monoclinic SiAs<sub>2</sub>S<sub>5</sub> [C2, #5] was studied in DFT (r2SCAN), where its magnetic moment per atom equals 0.00 μB/atom.
orthorhombic Sr<sub>2</sub>CoO<sub>3</sub>F [Fmm2, #42] was studied in r²SCAN+U, where its magnetic moment per atom equals 0.00 μB/atom.
Within DFT (r2SCAN), tetragonal Na<sub>4</sub>OsO<sub>5</sub> [I4/m, #87] is found to have a formation energy of -1.53 eV per atom.
Within r²SCAN+rVV10, orthorhombic KLiSc<sub>2</sub>Se<sub>4</sub> [Cmcm, #63] is found to have a magnetic moment per atom of 0.00 μB/atom.
hexagonal Mn<sub>2</sub>CrTe<sub>3</sub> [P6<sub>3</sub>22, #182] was studied in a test of r²SCAN+rVV10's magnetic order (no splitting calculated), where its average altermagnetic splitting ⟨ΔE⟩ from HSE06 equals 0.000 eV.
Within DFT-PBE, TiBe3 [R-3m] is found to have a mean atomic volume of 10.2 Å^3/atom.
Within r²SCAN+U, tetragonal KCuNiF<sub>6</sub> [P4/nmm, #129] is found to have a magnetic moment per atom of 0.00 μB/atom.
Within GW (G₀W₀@r²SCAN), PbFCl-type CaBrF [P4/nmm] (start: r²SCAN) is found to have a calculated E<sub>g</sub> of 8.13 eV.
rhombohedral TiNb<sub>3</sub>WC<sub>5</sub> [R3m, #160] was studied in DFT-PBE, where its formation energy equals -0.47 eV per atom.
tetragonal Cs<sub>3</sub>EuI<sub>5</sub> [I4/mcm, #140] was studied in DFT-PBE, where its mean atomic volume equals 55.7 Å^3/atom.
orthorhombic U<sub>9</sub>B<sub>2</sub>N<sub>9</sub> [Cmmm, #65] (spin-unpolarized) was studied in DFT (r2SCAN), where its calculated E<sub>g</sub> equals 0.00 eV.
Within DFT (r2SCAN), tetragonal Li<sub>3</sub>PSe<sub>4</sub> [I-42m, #121] is found to have a mean atomic volume of 23.0 Å^3/atom.
Within DFT (r2SCAN), hexagonal NbCrGe [P-62m, #189] (spin-unpolarized) is found to have a calculated density of 8.26 g/cc, a cohesion energy of 4.82 eV per atom and an electronic density of states at the Fermi level N(E<sub>F</sub>) of 0.541 per eV per atom.
Within r²SCAN+U, tetragonal CrV<sub>2</sub>O<sub>4</sub> [I4<sub>1</sub>/amd, #141] is found to have a site magnetic moment (max.) of 3.08 Bohr magnetons, a spontaneous magnetization of 1.25 T and a magnetic energy difference ΔE = E<sub>other</sub> − E<sub>FM</sub> (lowest-energy other order) of 19 meV per magnetic atom.
Within DFT-PBE, cubic RbSbF<sub>6</sub> [Fm-3m, #225] is found to have a calculated density of 2.47 g/cc and a cohesion energy of 3.85 eV per atom.
Within DFT (r2SCAN), tetragonal TiNi<sub>6</sub>Al [P4/mmm, #123] (remark: the magnetic order is undecided) is found to have a site magnetic moment (max.) of 0.20 Bohr magnetons, a spontaneous magnetization of 0.07 T, a Fermi-level spin polarization magnitude of 74 % and a magnetic energy difference ΔE = E<sub>other</sub> − E<sub>FM</sub> (lowest-energy other order) of 4 meV per magnetic atom.
Within r²SCAN+rVV10, monoclinic MgPtS<sub>2</sub> [C2/m, #12] is found to have a magnetic moment per atom of 0.00 μB/atom.
Within r²SCAN+U, Ni4FeO5 [C2/m] is found to have a formation energy of -1.27 eV per atom.
cubic Ag<sub>2</sub>ZrIn [Fm-3m, #225] was studied in DFT (r2SCAN), where its magnetic moment per atom equals 0.00 μB/atom.
orthorhombic Ti<sub>3</sub>Fe<sub>4</sub>Ge<sub>4</sub> [Immm, #71] was studied in DFT (r2SCAN), where its calculated density equals 6.90 g/cc, its cohesion energy equals 4.71 eV per atom and its electronic density of states at the Fermi level N(E<sub>F</sub>) equals 0.53 per eV per atom.
Within r²SCAN+rVV10, orthorhombic HfVF<sub>8</sub> [Cccm, #66] is found to have a rigidity modulus of 23 GPa and a Young's modulus E of 59 GPa.
rhombohedral NaInO<sub>2</sub> [R-3m, #166] was studied in DFT (r2SCAN), where its calculated density equals 5.70 g/cc, its formation energy ΔE<sub>cp</sub> relative to the most competing phases equals -171 meV per atom and its cohesion energy equals 4.17 eV per atom.
Experimentally, KAlH4 (I41/a) has a volume of 15.62 Å³/atom (diffraction). Within DFT-PBE, tetragonal KAlH<sub>4</sub> [I4<sub>1</sub>/a, #88] is found to have a mean atomic volume of 15.6 Å^3/atom.
When BP (F-43m) is measured, the electronic permittivity is 8.2 (zinc-blende). Within DFT (r2SCAN), zinc blende BP [F-43m, #216] is found to have a r2SCAN-calculated ε<sub>inf</sub> of 8.74.